Computed values

LaCrO3 (space group R-3c) / vdW-DF2 / maximum site-projected spin moment: 2.484 Bohr magnetons; vs experiment: LaCrO3 (Pnma): ordered moment = 2.49 μB (powder, for Cr, neutron diffraction)
potassium uranium fluoride (KUF₆) (space group R3̄) / EV93 / maximum site-projected spin moment: 1.076 Bohr magnetons
MgInVCl6 (space group P312) / DFT-r2SCAN (remark: doubtful: the result may have an error that comes from the set-up or the analysis) / maximum site-projected spin moment: 2.027 Bohr magnetons
Ba2TbSbO6 (space group Fm-3m), (110) surface, 6.0 Å film / DFT-HSE06 / maximum site-projected spin moment: 5.816 Bohr magnetons